Mn₂O₅Sr₂ [Pbam, No. 55], Ti substituting for Mn (Ti_Mn), site fraction 1/8
functional: PBEsol+DMFT
remark: not the ground state
largest long-lived d-shell local moment in the paramagnetic state: 4.601 μB
largest instantaneous d-electron local moment: 4.645 μB

CoCuPt(100) surface [I4mm, No. 107], film thickness 10.6 Å
functional: PET-OMat-S (machine-learned potential)
surface energy σ: 1.9 J/m2

AlAs₂Ga₂Sb [P3m1, No. 156]
functional: HSE06
calculated maximum bandgap in the neighbourhood of the Fermi energy: 0.293 eV
calculated energy gap between occupied and unoccupied states: 0.293 eV

antiperovskite Co₃NPd, neutral H interstitial (Hᵢ), 35-atom supercell, elemental reference states
functional: PBEsol
formation energy: -0.1 eV

HgSSe₂Zn₂ [Pm, No. 6], Ga substituting for Zn (Ga_Zn) (site 2 of 4), site fraction 1/8
functional: PBEsol+D3(BJ)
remark: doubtful: it includes the strain energy of another functional's geometry
substitution energy E_sub: 0.9 eV

AlIn₅P₄Sb₂ [P1, No. 1], Ge substituting for P (Ge_P) (site 2 of 4), site fraction 1/8
functional: r2SCAN+SOC
substitution energy E_sub: 1.3 eV

AgAu₂Mg₂ [P4/mbm, No. 127]
functional: HISS
near-Fermi-level density of states (DOS, window half-width ≈ 0.4 eV): 0.260 states/eV per atom

AgCu₂Pt [I4/mmm, No. 139]
functional: WC
near-Fermi-level density of states (DOS, window half-width ≈ 0.2 eV): 0.269 states/eV per atom
average Fermi velocity: 9.014 10⁵ m/s

MoSi [P4/nmm], neutral Si vacancy, 32-atom cell
functional: PBEsol
near-Fermi-level density of states (DOS, window half-width ≈ 0.4 eV): 0.398 states/eV per atom

Ag₂Ba₃ [R3̄, No. 148], Cs substituting for Ba (Cs_Ba) (14-fold site), site fraction 1/18
functional: PBEsol
substitution energy E_sub: 0.8 eV

BiSeY(100) surface [P4/nmm, No. 129], film thickness 10.6 Å
functional: r²SCAN
mean nearest-neighbor separation: 2.928 angstrom
film thickness t from the outermost nuclear positions: 9.399 angstrom
min. internuclear distance: 2.700 angstrom

Ni₂SnTi(110) surface [Fm3̄m, No. 225], film thickness 4.3 Å
functional: PBEsol
near-Fermi-level density of states (DOS, window half-width ≈ 0.2 eV): 0.999 states/eV per atom

Sc₇Te [Cmcm, No. 63]
functional: HISS
near-Fermi-level density of states (DOS, window half-width ≈ 0.4 eV): 0.799 states/eV per atom

Au₂Ni, thin film exposing the (001) face, thickness ≈ 13 Å, Cu substituted for the outermost Au
functional: PBEsol
near-Fermi-level density of states (DOS, window half-width ≈ 0.2 eV): 0.899 states/eV per atom
near-E_F spin polarization: -37.90 %
largest single-site spin moment (m_max): 0.303 μB

La2PtSi2 [C2/m], neutral Si vacancy (9-fold site), 30-atom cell
functional: r2SCAN+SOC
near-Fermi-level density of states (DOS, window half-width ≈ 0.4 eV): 0.642 states/eV per atom

Ga₂N₂TaTi₃ [P3m1, No. 156], Sn substituting for Ti (Sn_Ti) (site 2 of 3), site fraction 1/12
functional: r2SCAN+rVV10
substitution energy E_sub: 4.6 eV

Ca₂O₆RhRu [C2/m, No. 12]
functional: PBEsol
formation energy per atom: -1.8 eV atom⁻¹

CmCl₃ [P6₃/m, No. 176]
functional: r²SCAN
formation energy per atom: -2.6 eV atom⁻¹

CuNb₅Pt₄(110) surface [P4/mmm, No. 123], film thickness 7.9 Å
functional: PBEsol
remark: doubtful
near-Fermi-level density of states (DOS, window half-width ≈ 0.2 eV): 1.065 states/eV per atom

Ga₃La(010) surface [C2/m, No. 12], film thickness 10.6 Å
functional: r²SCAN
near-Fermi-level density of states (DOS, window half-width ≈ 0.2 eV): 0.375 states/eV per atom

AsOYZn(112̄0) surface [R3̄m, No. 166], film thickness 3.9 Å
functional: HSE06
calculated electronic band gap: 2.2 eV
experiment: bulk AsOYZn (P4/nmm): band gap = 1.9 eV (optical)

LaCrP2O8 [P-3], neutral O vacancy (3-fold site), 36-atom cell, from the pure elements
functional: r²SCAN
formation energy: 4.6 eV

InLiMgO₃ [Imm2, No. 44]
functional: HSE06
calculated direct gap E_g,dir: 4.558 eV

Ge₂Hf₂V [P4/mbm, No. 127]
functional: r²SCAN
formation energy per atom: -0.6 eV atom⁻¹